DFT results

| Compound | Symmetry | Method | V/N [A^3/atom] | observed |
|---|---|---|---|---|
| T′-La2CuO4 | I4/mmm | DFT (r2SCAN) | 14.4 | La2CuO4 (Cmce): volume = 13.63 Å³/atom (diffraction) |